Calculated properties

HSE06 with spin-orbit coupling predicts that Ag3NbSe4 [P-43m] has a calculated band gap of 2.16 eV.
HSE06 predicts that PdBe8Sn3Si4As16 [I-4] has a calculated band gap of 0.00 eV.
HSE06 gives hexagonal ErInO3 (remark: 4f levels left out) a calculated band gap of 3.48 eV.
r2SCAN gives Cu11Al9 [P2/m] a calculated band gap of 0.00 eV.
In experiments on Li3CuO3 (phase not stated), the band gap is 0.88 eV (298 K, n-type). HSE06 predicts that Li3CuO3 [P42/mnm] has a calculated band gap of 2.93 eV.
an optimally tuned hybrid with spin-orbit coupling predicts that Tl3AsO4 (thallium(I) arsenate) [P6_3, hexagonal] has a calculated band gap of 3.89 eV.
HSE06+D3 predicts that Pb23MgO24 [Amm2, orthorhombic] has a calculated band gap of 1.88 eV.
r2SCAN+rVV10 gives Ag2HgSnTeSe3 [Cm, monoclinic] a calculated band gap of 0.00 eV.
HSE06 predicts that alpha-FASnI3 [Amm2, orthorhombic] has a calculated band gap of 0.80 eV.
HSE06 gives Cd15Be8RuO24 [P1, triclinic] a calculated band gap of 0.78 eV.
HSE06 gives Cd12Zn3SiSe16 [I-43m] a calculated band gap of 1.00 eV.
r2SCAN+rVV10 predicts that SrCaSmBiO6 [Pc, monoclinic] (remark: 4f levels left out) has a calculated band gap of 2.95 eV.
HSE06 predicts that Ca3Cu2Sn2P4 [P-3m1, trigonal] has a calculated band gap of 0.24 eV.
G0W0 with spin-orbit coupling gives K2TeBr2Cl4 [I4/m, tetragonal] a calculated band gap of 3.91 eV.
HSE06 gives ordered Ge0.125Si0.875 [I2_13, cubic] a calculated band gap of 1.11 eV.
HSE06 gives La3Ga5HfO14 [P321] a calculated band gap of 5.58 eV.
In the lab, MgSiAs2 (I-42d) shows a band gap of 1.83 eV. HSE06 gives chalcopyrite magnesium silicon arsenide a calculated band gap of 1.78 eV.
HSEsol predicts that Cs4Sc3InP8S28 [C2] has a calculated band gap of 3.20 eV.
Measurements on SrBi2O6 (P-31m) find an optical gap of 1.93 eV (diffuse reflectance). G0W0 with spin-orbit coupling gives SrBi2O6 [P-31m, trigonal] a calculated band gap of 3.15 eV.
HSE06 gives Y4Ga2O9 [P2_1/c, monoclinic] a calculated band gap of 5.33 eV.
HSE06 gives Y16Mo15O48Te [P-1, triclinic] a calculated band gap of 1.32 eV.
r2SCAN+rVV10 gives CaSn4Te5 [I4/mmm, tetragonal] a calculated band gap of 0.37 eV.
r2SCAN+rVV10 gives CdInAsS [Pca21] a calculated band gap of 0.85 eV.
r2SCAN gives Ti4SiC3 MAX phase (spin-paired calculation) a calculated band gap of 0.00 eV.
HSE06 gives LaGaSe2 [Cmcm, orthorhombic] a calculated band gap of 0.00 eV.
HSE06 gives Sr3In2O6 [I4/mmm, tetragonal] a calculated band gap of 2.26 eV.
HSE06 predicts that Cu(CO)(HSO4) [P2_1/c, monoclinic] has a calculated band gap of 5.07 eV.
HSE06+D3 gives stannite Ag2CdGeSe4 a calculated band gap of 0.96 eV.
HSE06 gives Mg4Al6O12Te [I-43m, cubic] a calculated band gap of 4.51 eV.
r2SCAN predicts that Bi2MgSnO6 [P2_1/c, monoclinic] has a calculated band gap of 3.38 eV.
HSE06 gives Na2ZnGeS4 [I-4, tetragonal] a calculated band gap of 3.65 eV.
r2SCAN+rVV10 gives Ba2F5 [Ibam, orthorhombic] a calculated band gap of 0.00 eV.